Computed values

compound & space group & method & remark & cell volume per atom [Å³ per atom] & experiment \\
\hline
HfZr$_4$Nb$_2$N$_7$ (hafnium zirconium niobium nitride) & #12 & PET-MAD-S 1.6 (machine-learned potential) & - & 11.7 & - \\
Ge$_3$Si$_3$N$_8$ & #6 & DFT (LDA) & - & 11.0 & - \\
In$_2$SbAs & #115 & PBE+D3(BJ) & - & 31.5 & - \\
Ga$_6$InAlP$_2$As$_6$ & #8 & GFN1-xTB (tight binding) & - & 23.4 & - \\
HfTiSi2 & Pmn21 & PET-OMat-S (machine-learned potential) & - & 16.1 & - \\
Ta4InTe4Se4 & F-43m & DFT-PBEsol & - & 25.6 & - \\
K$_2$SiO$_3$ & #63 & SevenNet-0+D3(BJ) (machine-learned potential) & - & 14.0 & K2SiO3 (P21/c): volume = 16.80 Å³/atom (diffraction) \\
TiZrSrBaO$_6$ & #25 & rigid-ion Morse (force field) & doubtful & 13.5 & - \\
VNbO$_4$ (vanadium niobium oxide) & #51 & CHGNet 0.3.0 (machine-learned potential) & doubtful: it relaxed to a cell whose proportions differ from the given one's by over 8% & 19.1 & - \\
SnPbSTe & #160 & DFT-PBE & - & 30.0 & - \\
CaMgTi$_4$O$_8$ (calcium magnesium titanium oxide) & #38 & revPBE & - & 10.7 & - \\
Mg$_4$Na$_4$SbP$_3$ & #8 & DFT-PBEsol & - & 26.2 & - \\
GaAl$_3$MgCdO$_8$ & #160 & SevenNet-0 (machine-learned potential) & - & 10.6 & - \\
hcp Ag & P63/mmc & EAM (force field) & - & 17.1 & volume = 17.81 Å³/atom (diffraction) \\
WVO$_4$ (tungsten vanadium oxide) & #65 & DFT-PBE & - & 10.8 & - \\
InBr (indium bromide) & #63 & PET-MAD-S 1.6 (machine-learned potential) & - & 32.5 & volume = 32.67 Å³/atom (diffraction) \\